* MgPt<sub>5</sub>Al<sub>2</sub> (No. 139): EAM (force field) (remark: doubtful: it relaxed to a cell whose proportions differ from the given one's by over 8%) elastic stiffness coefficient c<sub>44</sub> 67.69 GPa, Poisson's ratio (Voigt–Reuss–Hill average) 0.383, polycrystalline longitudinal elastic wave velocity v<sub>l</sub> 4.458 km/s, isotropic aggregate V<sub>S</sub> 1.944 km/s, θ<sub>D</sub> from the mean sound velocity 263.1 K
* chalcopyrite CuInTe<sub>2</sub>, point defect Pb<sub>Cu</sub>, 1 out of 8: OFR2 computed energy separation between the highest filled and lowest empty states 0.000 eV
* Mg<sub>3</sub>ZnO<sub>4</sub> (No. 129), (100) face, slab thickness = 4.5 Å: DFT-HSE06 computed minimum vertical band gap 1.737 eV
* Ba<sub>2</sub>YO<sub>3</sub>F (No. 129): DFT-r2SCAN a-axis length 4.367 Å, cell parameter along the c axis 13.66 Å
* TaCoNi<sub>2</sub> (No. 119), (100) face, slab thickness = 9.1 Å: DFT-PBEsol γ<sub>surf</sub> 3.10 J m⁻²
* Zr<sub>3</sub>NO (No. 148), neutral point defect Zr<sub>i</sub>, calculated in a cell of 30 atoms: DFT-r2SCAN maximum host-atom displacement Δr<sub>max</sub> 1.672 Å
* BaHfN2 (P4/nmm), P substituting for N (6-fold site), 1 in 16: r²SCAN50 computed largest eigenvalue gap in the neighborhood of the Fermi level 4.555 eV, computed energy separation between the highest filled and lowest empty states 4.555 eV [experiment: undoped BaHfN2 (P4/nmm): band gap 2.17 eV (polycrystal, optical absorption edge)]
* Y<sub>3</sub>Pt<sub>2</sub>AuZn<sub>3</sub> (No. 189): DFT-r2SCAN atomic volume 19.8 Å³ per atom
* Mn<sub>2</sub>Fe<sub>4</sub>PdNi<sub>5</sub> (No. 10), point defect Cr<sub>Mn</sub>, 1 out of 4: PET-OMat-S (machine-learned potential) substitution energy 0.16 eV
* Fe<sub>3</sub>RuGa<sub>2</sub> (No. 1): DFT-PBEsol (remark: doubtful: it relaxed to a cell whose proportions differ from the given one's by over 8%) density of states within about 0.4 eV of the Fermi energy 0.897 states/eV per atom, spin polarisation near the Fermi level -26.76 %, max. atomic spin moment m<sub>s</sub> 2.485 μB, formation energy referenced to the Cmcm phases of Fe<sub>2</sub>Ga and Ru<sub>2</sub>Ga 37.16 meV/atom
* Ru<sub>2</sub>CoCu (No. 187), (11-20) face, slab thickness = 3.9 Å: DFT-r2SCAN magnetization M 0.98 μB/atom
* Ti<sub>6</sub>HfCN<sub>6</sub> (No. 160), point defect O<sub>N</sub> (site 6 of 6), 16.7% O doping: SCAN density of states within about 0.4 eV of the Fermi energy 0.415 states/eV per atom